With PBEsol, we obtain for BeZn2Se3 (beryllium zinc selenide) (space group I-4m2) a formation energy per atom of -0.69 eV atom⁻¹.

With PBEsol, we obtain for intermetallic Ag2CuIn (space group I-4m2) an average DOS within approximately ±0.2 eV of the Fermi level of 0.290 states/eV per atom, a G_Hill of 25.15 GPa, a VRH-averaged elastic modulus E of 70.22 GPa, a c11 of 124.3 GPa, a c12 of 104.4 GPa and a c13 of 107.5 GPa.

With rVV10, we obtain for ordered Mo0.125W0.875 (space group Im-3m) an average DOS within approximately ±0.2 eV of the Fermi level of 0.471 states/eV per atom.

Calculations on AgAl3 (space group P-6m2) with PBEsol (remark: without LO-TO splitting) yield a highest optical phonon frequency at Γ of 302 cm⁻¹.

With r2SCAN0, we obtain for H2CdO2 (space group P-3m1) (-2.4% (0001) biaxial strain, out-of-plane dimension fixed) a calculated minimum direct band gap of 4.904 eV.

Calculations on 2H-SnS2 (-3% (0001) biaxial strain, out-of-plane dimension fixed) with HSE06 yield a calculated minimum direct band gap of 2.718 eV. In the lab, unstrained SnS2 (P-3m1) shows a smallest direct gap of 2.88 eV (optical measurement).

With PBEsol, we obtain for zincblende BeTe (uniaxial [111] strain of -0.5%) a hole effective mass (harmonic mean over directions) of 0.277 m₀, a G_Hill of 41.51 GPa, a VRH-averaged elastic modulus E of 101.8 GPa, a strain energy of 0.250 meV per atom and a uniaxial normal stress (compression negative) of -0.593 GPa.

With PBEsol, we obtain for ordered AlP0.5Sb0.5 (space group P-4m2) (uniaxial [100] strain of +1%) a bulk modulus B of 66 GPa.

Calculations on δ-AuSn with PBEsol yield an average DOS within approximately ±0.2 eV of the Fermi level of 0.318 states/eV per atom, an average Fermi velocity of 11.39 10⁵ m/s, an orientationally averaged unscreened plasma frequency of 7.367 eV, a Drude ħω_p (ab-plane component) of 7.586 eV, a free-carrier plasma energy in the c direction of 6.908 eV and a ρ × λ (directional average) of 10.91 10⁻¹⁶ Ω m².

Calculations on HfZr3N4 (space group P4/mmm) with PET-OMat-S (machine-learned potential) yield a formation energy per atom of -1.81 eV atom⁻¹.

With PET-OMat-S (machine-learned potential), we obtain for NaMgAs (sodium magnesium arsenide) (space group P4/nmm) (-1% biaxial strain parallel to (001)) a strain energy of 1.009 meV per atom and a half-trace of the in-plane stress tensor (compression negative) of -0.704 GPa.

Calculations on pyrite-type PtSb2 (space group Pa-3) with PBEsol yield a bulk modulus B of 121 GPa.

With AM05, we obtain for intermetallic TiTaW2 (space group P4mm) (remark: without LO-TO splitting) a highest optical phonon frequency at Γ of 284 cm⁻¹.

With PBEsol, we obtain for rocksalt HfC (-0.5% biaxial strain parallel to (110)) a calculated band-gap energy of 0.00 eV.

Calculations on RuAgRh2 (space group P3m1) (on the lattice of RuAgCu2) with r2SCAN yield an average DOS within approximately ±0.2 eV of the Fermi level of 1.202 states/eV per atom, an average Fermi velocity of 3.366 10⁵ m/s, an orientationally averaged unscreened plasma frequency of 6.313 eV, a Drude ħω_p (ab-plane component) of 6.980 eV, a free-carrier plasma energy in the c direction of 4.702 eV and a ρ × λ (directional average) of 6.076 10⁻¹⁶ Ω m².

With PBEsol, we obtain for cubic BP (at a pressure of 10 GPa) a calculated minimum direct band gap of 3.467 eV. In the lab, BP (F-43m) shows a smallest direct gap of 4.25 eV (film, photo- and electroreflectance).

Calculations on zincblende AlP (-4.5% (001) biaxial strain, out-of-plane dimension fixed) with GW (G0W0 from PBE) yield a calculated minimum direct band gap of 4.471 eV. Experimentally, unstrained AlP (F-43m) has a smallest direct gap of 3.6 eV (298 K, at zone centre).

With r2SCAN, we obtain for TiHfCAs (space group P3m1) a volumetric mass density of 8.827 g cm⁻³, an average nearest-neighbor distance of 2.339 angstrom, an a-axis length of 3.308 angstrom, a c lattice constant of 6.219 angstrom and a mean bond length between the As site and its 6 nearest neighbours of 2.710 angstrom.

Calculations on Pd2AgSn (space group P-6m2) (on the lattice of Au2AgSn) with PBEsol yield a resistivity ρ at 300 K of 11.8 μΩ cm.

With PBE, we obtain for Li2CaGeO4 (space group I-42m) (+4.5% (001) biaxial strain, out-of-plane dimension fixed) a calculated band-gap energy of 3.51 eV.

With PBE, we obtain for TaSiC2 (space group P-4m2) a min. optical phonon freq. at Γ (imag. as negative) of 192.4 cm⁻¹.

Calculations on WMoGe (tungsten molybdenum germanide) (space group P3m1) with PBE (remark: doubtful: it includes the strain energy of another functional's geometry) yield a formation energy per atom of 0.34 eV atom⁻¹.

With PBEsol, we obtain for SrAl2Ge2 (strontium aluminum germanide) (space group P-3m1) (remark: doubtful) a Drude ħω_p (ab-plane component) of 1.949 eV.

With TASK, we obtain for CsAu (space group Pm-3m) (-2.4% biaxial strain in the (110) plane) (remark: doubtful) an electron effective mass m* of 0.27 m₀.